* RbO₃Br in R3m: DFT (r2SCAN) theoretical band gap 4.39 eV
* BaZnAsF in P4/nmm, (100) surface, 6.3 Å thick layer: PBE+D3(BJ) theoretical band gap 0.65 eV
* CoNiSi₄ in P4/mmm, (101) surface, 12.3 Å thick layer: PBE+rVV10L theoretical band gap 0.00 eV
* GaAlIn₃Sb₅ in Cm: DFT (r2SCAN) theoretical band gap 0.36 eV
* HfZrTi₂N₂ in Cmmm, (100) surface, 7.0 Å thick layer: DFT-PBEsol theoretical band gap 0.00 eV
* ordered In₀.₅Ga₀.₅Se in P3m1: LDA+SOC (remark: doubtful: the gap is so narrow that the bands may be crossed or inverted) theoretical band gap 0.10 eV
* AgInCl₄ in P1̄: HSE06@PBE theoretical band gap 3.28 eV
* ordered Ge₀.₅Si₀.₅O₂ in P2/c, (001) surface, 7.0 Å thick layer: DFT-PBE theoretical band gap 2.70 eV
* stishovite (SiO2) in P42/mnm, (110) surface, 15.0 Å film: DFT (r2SCAN) theoretical band gap 4.40 eV [experimental value: bulk SiO2 (P42/mnm): optical gap = 8.75 eV (single crystal, 290 K, optical absorption threshold)]
* Ag₂CuSn in P2₁/m: rev-vdW-DF2 theoretical band gap 0.00 eV
* ordered Mg₀.₅Cd₀.₅O in P4̄m2: PW91 theoretical band gap 1.09 eV
* InAlSbAs in P3m1, (112̄0) surface, 19.7 Å thick layer: PBEsol0 theoretical band gap 1.53 eV
* K₂HgO₂ in I4/mmm: PBE+D3(BJ) theoretical band gap 2.23 eV
* AlTaO₄ in C2/m, (001) surface, 12.4 Å thick layer: DFT-PBE theoretical band gap 3.81 eV
* zinc-blende GaN, (110) surface, 11.1 Å thick layer: DFT-PBE theoretical band gap 1.65 eV [experimental value: bulk GaN (zincblende, F-43m): band gap = 3.3 eV (0 K)]
* ordered Al₀.₂₅In₀.₇₅N in Pm3̄m: DFT-PBEsol theoretical band gap 0.58 eV
* HfPtSi₂ in Pmn2₁: DFT-PBE theoretical band gap 0.00 eV
* CdTl₄As₄Se in R3m: B3LYP+D3(BJ) theoretical band gap 0.00 eV
* MgZn₃S₂Se₂ in P3m1: TPSS theoretical band gap 1.79 eV
* HfO₂, (100)-oriented slab, ca. 12 Å thick, outermost oxygen exchanged for sulfur: DFT-PBEsol theoretical band gap 1.43 eV
* YNbO₄ in P2/c: DFT (LDA) theoretical band gap 3.34 eV [experimental value: YNbO4 (monoclinic fergusonite, C2/c): band gap = 4.56 eV (powder, 300 K, diffuse reflectance)]
* Ga in Cmce, (010) surface, 7.6 Å thick layer: DFT (LDA) theoretical band gap 0.00 eV [experimental value: bulk Ga (Cmce): band gap = 0 eV (a metal, no gap)]
* ordered InSb₀.₅P₀.₅ in P4̄m2: PBE+D3 theoretical band gap 0.00 eV
* MnGa, (110) film, about 9 Å thick ({100} on the underlying cubic axes): DFT (LDA) theoretical band gap 0.00 eV